First-principles data

rev-vdW-DF2 predicts that InGa3Se3S (space group P3m1) (at 1.5 GPa) has an electron effective mass of 0.09 electron masses. PBEsol+D3(BJ) predicts that AuBiNF (space group P3m1) has a calculated band gap of 0.0 eV. In the lab, unstrained SiC (phase not stated) shows a band gap of 3.26 eV. GW (G0W0@PBEsol) gives carborundum (space group P3m1) (+1.12% shear deformation between [0001] and [1-100]) a calculated band gap of 2.5 eV. DFT-PBE predicts that Al3P2As (space group Pmm2) (+2.4% shear deformation between [001] and [100]) (remark: without LO-TO splitting) has a highest zone-center phonon of 439 cm⁻¹. PW91 gives WSiC2 (space group P3m1) (+1.5% shear deformation between [11-20] and [1-100]) a density of states within about 0.2 eV of the Fermi level of 0.385 states/eV per atom. Experimentally, SnS1.25Se0.75 (alloy, P-3m1) has an optical gap of 1.71 eV (300 K, piezoreflectance). DFT (LDA) gives Sn4S5Se3 (space group Cm) (Cm-type order, 33% pairs of dissimilar atoms) a calculated band gap of 0.6 eV. DFT-PBE gives Ta2V3Si (space group P63/mmc) (biaxially strained by +1.5% in the (0001) plane) a volume of 15 Å³ per atom. DFT-PBEsol gives Al6N5Sb (space group Cm) a formation energy of -1.0 eV per atom. MACE-MPA-0 (machine-learned potential) gives YLaAl2O6 (space group P-3m1) (same cell size and shape as YLuAl2O6) a shear modulus (Hill average) of 64.08 GPa, a Young's modulus (Hill average) of 174.8 GPa, an elastic constant C11 of 243.9 GPa, an elastic constant C12 of 182.7 GPa, an elastic constant C13 of 190.4 GPa and an elastic constant C33 of 356.3 GPa. DFT-PBE predicts that wurtzite cadmium monosulfide (space group P63mc) has a lowest optical phonon at the zone centre (negative if imaginary) of 43.66 cm⁻¹. DFT-PBEsol gives NaBiZr2O6 (space group P4/mmm) a density of 6.161 g/cm³, a mean distance to the nearest neighbour of 2.208 Å, a lattice constant a of 4.081 Å, a lattice constant c of 8.261 Å and a mean distance from the Na site to its 12 nearest neighbours of 3.033 Å. DFT-PBE gives PbCdTe2 (space group R-3m) (remark: doubtful) a density of states within about 0.2 eV of the Fermi level of 0.098 states/eV per atom.